DFT results

According to DFT (PBE), monoclinic Ta₂Nb₃WC₆(100) surface (C2/m, #12) (4.7 Å thick layer) has an electron work function of 4.22 eV.
At the RPBE level, an atomically thin sheet of 1T-CrTe₂ (P3̄m1, #164) (4L) shows an electron work function of 5.02 eV.
At the DFT (PBE) level, cubic NiCu₂(311) surface (Fm3̄m, #225) (11.4 Å thick layer) shows an electron work function of 4.42 eV.
At the DFT (PBEsol) level, the (11-20) surface of O3-type NaCrS2 (R-3m) (3.5 Å film) shows an electron work function of 3.86 eV.
At the RPBE level, hexagonal Na(0001) surface (P6₃/mmc, #194) (15.5 Å thick layer) shows an electron work function of 2.83 eV. In experiments on Na (Im-3m), the work function is 2.75 eV.
At the HSE06 hybrid DFT level, FeSi-type RuSi(001) surface (P2₁3, #198) (9.4 Å thick layer) shows an electron work function of 4.82 eV.
At the DFT-LDA level, the (100) surface of Hf3Ge2 (P4/mbm) (14.2 Å film) shows an electron work function of 4.20 eV.
At the DFT (PBEsol) level, the (100) surface of Sc3In2N5 (C2/m) (18.4 Å film) shows an electron work function of 5.12 eV.
According to DFT (PBE), tetragonal MnCuZn₂(110) surface (P4/mmm, #123) (3.8 Å thick layer) has an electron work function of 4.18 eV.
According to DFT (PBEsol), CrB-type CaSi(001) surface (Cmcm, #63) (9.7 Å thick layer) has an electron work function of 3.46 eV.
At the DFT (PBE) level, tetragonal MnCo₂Pd(110) surface (P4mm, #99) (5.8 Å thick layer) shows an electron work function of 4.55 eV.
At the DFT-LDA level, rhombohedral TaSiC₂(112̄0) surface (R3m, #160) (9.6 Å thick layer) shows an electron work function of 4.16 eV.
At the DFT (PBEsol) level, a sheet of 1T-NbS2 (P-3m1) (5 layers) shows an electron work function of 5.50 eV.
At the DFT-LDA level, an atomically thin sheet of trigonal ZrTe₂ (P3̄m1, #164) (3L) shows an electron work function of 5.17 eV.
According to r2SCAN meta-GGA, a sheet of BiTaS4 (Cm) (2 layers) (remark: doubtful: the cells may differ in a second way, such as a distortion that only some of them made, so their differences needn't come from the stated change) has an electron work function of 6.36 eV.
According to DFT (PBE), a (001)-oriented surface of lautite (CuAsS) (Pnma, #62) (5.5 Å thick layer) has an electron work function of 4.69 eV.
At the DFT (PBE) level, a sheet of NbMoSe4 shows an electron work function of 5.48 eV.
According to DFT-LDA, orthorhombic KFe₂S₃(110) surface (Cmcm, #63) (6.7 Å thick layer) (remark: doubtful) has an electron work function of 3.87 eV.
According to r2SCAN meta-GGA, tetragonal BaSrCa₈(110) surface (P4/m, #83) (12.4 Å thick layer) has an electron work function of 2.78 eV.
At the r2SCAN meta-GGA level, hexagonal NiMoP₂(112̄0) surface (P6₃/mmc, #194) (6.6 Å thick layer) shows an electron work function of 4.86 eV.
According to DFT (PBE), the (0001) surface of Ru3Ga (P63/mmc) (10.8 Å film) has an electron work function of 4.73 eV.
According to DFT-LDA, an atomically thin sheet of monoclinic CuGaI₄ (C2/m, #12) (2L) has an electron work function of 5.09 eV.
At the DFT (PBEsol) level, the (100) surface of Cu2NI (C2) (9.3 Å film) (remark: doubtful) shows an electron work function of 5.49 eV.
At the HSEsol level, a (101̄0)-oriented slab of TaNb₂N₃ (film thickness ca. 7 Å, Miller–Bravais indices {11-20} in the hexagonal parent, P substitution at the outermost N positions) (remark: doubtful: this k-mesh is coarse for a metal) shows an electron work function of 4.19 eV.